First-principles data

According to HSE06, τ-AlMn [P4/mmm] (+1% [100] uniaxial strain, lateral dimensions fixed) (remark: doubtful; without LO-TO splitting) has a highest zone-center phonon of 266 cm⁻¹.
According to r2SCAN, Al2GaB2P5 [Cm] (remark: without LO-TO splitting) has a highest zone-center phonon of 687 cm⁻¹.
According to PBEsol, chalcopyrite InAgTe₂ (uniaxial strain ε = +2.25% along [110]) (remark: without LO-TO splitting) has a highest zone-center phonon of 163 cm⁻¹. As measured, unstrained InAgTe2 (I-42d) has a highest zone-centre phonon of 168 cm⁻¹ (far-infrared reflectivity).
According to Stillinger-Weber (force field), rhombohedral Zn₃Cd₂SSe₄ [R3m] (remark: without LO-TO splitting) has a highest zone-center phonon of 423 cm⁻¹.
At the SevenNet-0 (machine-learned potential) level, Au3AgBi2 [I4/mmm] (remark: without LO-TO splitting) shows a highest zone-center phonon of 124 cm⁻¹.
According to PET-MAD-S 1.6+D3(BJ) (machine-learned potential), RbLiCdS2 [I-4m2] (remark: without LO-TO splitting) has a highest zone-center phonon of 342 cm⁻¹.
At the PBEsol level, CdZn4S3Te2 [R3m] (-0.75% biaxial strain in the (11-20) plane) (remark: without LO-TO splitting) shows a highest zone-center phonon of 334 cm⁻¹.
According to PBEsol, stannite SnCdCu₂Te₄ (remark: without LO-TO splitting) has a highest zone-center phonon of 184 cm⁻¹. As measured, it has a highest zone-centre phonon of 196 cm⁻¹ (powder, Raman).
At the PET-OMat-S (machine-learned potential) level, rhombohedral Sn₂Pb₃S₂Se₃ [R3m] (remark: without LO-TO splitting) shows a highest zone-center phonon of 213 cm⁻¹.
At the PBEsol level, tetragonal AlInScHf [I4/mmm] (remark: without LO-TO splitting) shows a highest zone-center phonon of 305 cm⁻¹.
According to PBEsol+D3, orthorhombic SrO₂ [Cmcm] (with the lattice vectors of CaO₂) (remark: without LO-TO splitting) has a highest zone-center phonon of 906 cm⁻¹. In the lab, unstrained SrO2 (I4/mmm) shows a highest zone-centre phonon of 865 cm⁻¹ (powder, Raman).
At the PBEsol level, Na6OTe2 [P-3m1] (remark: without LO-TO splitting) shows a highest zone-center phonon of 363 cm⁻¹.
At the PET-MAD-S 1.6 (machine-learned potential) level, rhombohedral Sb₂B₃P₄As [R3m] (remark: without LO-TO splitting) shows a highest zone-center phonon of 711 cm⁻¹.
According to r2SCAN, cubic InPd [Pm-3m] (+1.6% [110] uniaxial strain, lateral dimensions fixed) (remark: without LO-TO splitting) has a highest zone-center phonon of 140 cm⁻¹.
According to r2SCAN, orthorhombic Sn₂CN₄ [Aea2] (remark: without LO-TO splitting) has a highest zone-center phonon of 2182 cm⁻¹.
At the PBEsol level, Y6InSnC2 [Fm-3m] (remark: without LO-TO splitting) shows a highest zone-center phonon of 488 cm⁻¹.